Calculated properties

We ran r²SCAN on monoclinic Sr₃MoSe₆ (C2/m) (remark: doubtful: a missing or small moment may come from starting with too little spin, or none) and found that its density of electronic states g(E) within roughly 0.2 eV on either side of the Fermi level is 0.566 states/eV per atom.

When Ba2BiTaO6 (Pmm2) is calculated with PBE0, the calculated lowest direct bandgap is 3.988 eV. When Ba2BiTaO6 (R-3) is measured, the band gap is 3.2 eV (film, 40 nm, optical absorption).

When triclinic C₆H₁₆Cu₂N₂O₁₂ (P-1) (at 1.5 gigapascals) is calculated with rev-vdW-DF2, the volume is 8.5 A^3/atom. In experiments on C6H16Cu2N2O12 (P-1) at ambient pressure, the volume is 9.22 Å³/atom (293 K, diffraction).

We ran mBEEF on monoclinic Ti₂TaNbCo₄Al₄ (Cm) ((001) biaxial strain, ε∥ = +3%, ε⊥ = 0) and found that its density of electronic states g(E) within roughly 0.4 eV on either side of the Fermi level is 0.731 states/eV per atom.

We ran PBEsol+DMFT on trigonal V₅TaSiC₃ (P3m1) and found that its highest long-lived on-site d-electron moment in the paramagnetic (PM) phase is 0.608 μB, its largest instantaneous d-shell magnetic moment is 1.980 μB and its quasiparticle mass renormalization is 1.409.

We ran r2SCANh on LiLu2FeO6 (R-3) (spins parallel) and found that its calculated band gap is 2.12 eV.

When tetragonal W₃Pd₂ (I4/mmm) (using the Nb₃Pd₂ cell parameters) is calculated with LDA, the density of electronic states g(E) within roughly 0.2 eV on either side of the Fermi level is 0.812 states/eV per atom.

When YFeC2 (P4/nmm) is calculated with rVV10, the formation enthalpy is -0.26 eV atom⁻¹.

When tetragonal EuNiSn₃ (I4mm) is calculated with PBEsol, the formation enthalpy is -0.53 eV atom⁻¹.

When orthorhombic copper(I) telluride (Cmcm) ((010) biaxial strain, ε∥ = +2%, ε⊥ = 0) is calculated with HSE06+D3(BJ), the density of electronic states g(E) within roughly 0.2 eV on either side of the Fermi level is 0.299 states/eV per atom.

We ran r²SCAN on Ti3Rh2Cu2Al (Pmm2) and found that its density of electronic states g(E) within roughly 0.2 eV on either side of the Fermi level is 0.835 states/eV per atom.

We ran PBEsol on Rb2VF4 (I4/mmm) (spins up-up-down) and found that its magnetization M is 0.14 μB per atom.

When rhombohedral CBrAs (R3m) is calculated with HSE06+D3, the electron effective mass is 1.16 m0.

We ran PBEsol on rhombohedral TaNbPtCo₃ (R3m) and found that its volume is 13.3 A^3/atom.

When orthorhombic MgZn₃STe₃ (Amm2) (+2% axial strain along [100] at fixed cross-section) is calculated with GW (G0W0@PBE), the calculated lowest direct bandgap is 1.331 eV.

When orthorhombic V₆TaMn (Cmmm) is calculated with PET-OMat-S (machine-learned potential), the B0 is 182 GPa.

We ran r²SCAN on orthorhombic Li₂ZnGeS₄ (Aem2) (remark: doubtful: it includes the strain energy of another functional's geometry) and found that its formation enthalpy is -1.05 eV atom⁻¹.

When rhombohedral TlInB₂O₆ (R-3) is calculated with r²SCAN, the unit-cell edge length a is 4.918 angstrom, the lattice parameter c is 15.81 angstrom, the mass per unit volume is 6.573 g cm⁻³, the nearest-neighbor distance averaged over all atoms is 1.546 angstrom, the shortest In–neighbor distance in the first coordination shell is 2.166 angstrom and the distance from indium to the furthest atom in its first coordination sphere is 2.166 angstrom.

We ran SevenNet-l3i5 (machine-learned potential) on trigonal IrNiCoCu (P3m1) (remark: without LO-TO splitting) and found that its highest Γ-point phonon frequency is 382 cm-1.

When tetragonal Rh₂Pd₂SbAs (P4mm) is calculated with r²SCAN, the unit-cell edge length a is 3.946 angstrom, the lattice parameter c is 6.390 angstrom, the mass per unit volume is 10.27 g cm⁻³ and the nearest-neighbor distance averaged over all atoms is 2.475 angstrom.

When tetragonal V₃B₂ (P4/mbm) is calculated with PBEsol (remark: doubtful: two programs disagree under PBEsol), the reflectivity R(λ = 589 nm) is 48.68 %, the extinction coefficient at 589 nm is 2.635 and the extinction coefficient at 193 nm is 2.434.

When Cu4Cd2Ge2SeSTe6 (Cm) (+3% biaxial strain in the (001) plane, other dimensions held) is calculated with PBEsol, the E_strain is 17.37 meV atom⁻¹ and the avg. in-plane stress (+ = tension) is 3.415 GPa.

When triclinic ZnAs₂F₁₂ (P-1) is calculated with PET-MAD-S 1.6+D3(BJ) (machine-learned potential) (remark: without LO-TO splitting), the highest Γ-point phonon frequency is 770 cm-1.

We ran r²SCAN on NbRhPtPd (P4mm) and found that its volume is 15.4 A^3/atom.